compound	space group	system	method	remark	result	lab value
Bi2Mn2O3S2	I4/mmm	-	HSE	-	calculated energy gap 0.81 eV	-
Mo2Mn4Zn4GaAl2B2	Cmmm	-	r²SCAN	-	formation enthalpy -0.23 eV atom⁻¹	-
Y7B	C2/m	-	r²SCAN	the magnetic order is undecided	net magnetization 0.48 μ_B/atom	-
tetragonal MnCuAs	-	-	r2SCAN+rVV10	-	net magnetization 0.00 μ_B/atom	-
Co2BeZn	P-6m2	-	r²SCAN	-	V/N 10.7 Å³ per atom	-
Ru3Pt3Ga	P4mm	-	r²SCAN	-	net magnetization 0.00 μ_B/atom	-
β-Li3AsO4	-	-	diffusion Monte Carlo on cohesion (with LDA's fixed nodes)	-	cohesive energy E_coh from diffusion quantum Monte Carlo 4.51 eV atom⁻¹	-
CuNiRu2O6	R3	-	r2SCAN+U	-	mass per unit volume 6.78 g/cm³; energy above the convex hull of competing phases 93 meV/atom; total density of states (TDOS) at EF 0.41 per eV per atom	-
FeCo3Al4	P4/mmm	-	r²SCAN	-	mass per unit volume 6.12 g/cm³; energy above the convex hull of competing phases 24 meV/atom; cohesive energy of the solid 4.59 eV atom⁻¹; total density of states (TDOS) at EF 0.31 per eV per atom	-
SrCaSi2F12	P-42m	-	G₀W₀@r2SCAN, before the exciton	-	calculated fundamental gap from G0W0 without electron–hole interaction 12.57 eV	-
Ca2Fe3RuGe4	P1	(1 1 -1) surface plane	r²SCAN	-	surface energy γ 1.16 J m⁻²	-
PtWO4	P21/m	NM calculation	B3LYP	-	formation enthalpy -1.58 eV atom⁻¹	-
BaZnTi2N4	Ama2	-	r²SCAN	-	V/N 16.7 Å³ per atom	-
PtGa2SiS6	P42/m	-	HSE06+D3	-	formation enthalpy -0.71 eV atom⁻¹	-
MgSiP2	P41212	-	r²SCAN	-	V/N 21.6 Å³ per atom	MgSiP2 (I-42d): volume = 20.65 Å³/atom (diffraction)
SrSiO3	Pm-3m	-	r²SCAN	-	mass per unit volume 5.55 g/cm³; cohesive energy of the solid 5.99 eV atom⁻¹	SrSiO3 (monoclinic, C2/c): density = 3.65 g/cm³
FeGa2Al	P42nm	-	r²SCAN	-	calculated energy gap 0.62 eV	-
CuSc3O6	C2/m	-	r²SCAN	-	formation enthalpy -3.00 eV atom⁻¹	-
LaLuTe3	Cmcm	-	r2SCAN+rVV10	-	formation enthalpy -1.73 eV atom⁻¹	-
TiVWB3	Pmn21	-	r²SCAN	-	formation enthalpy -0.82 eV atom⁻¹	-
Zr2SiO6	P2/c	-	r²SCAN	-	calculated minimum direct band gap 4.46 eV	-
CsMgFeH7	C2	-	r²SCAN	the crystal is unstable	energy cost of H2 loss -0.44 eV per molecule	-
In3Ti2N5	P3	-	r²SCAN	-	V/N 13.2 Å³ per atom	-
Mn2CoSi3	P3	-	r²SCAN	-	V/N 11.3 Å³ per atom	-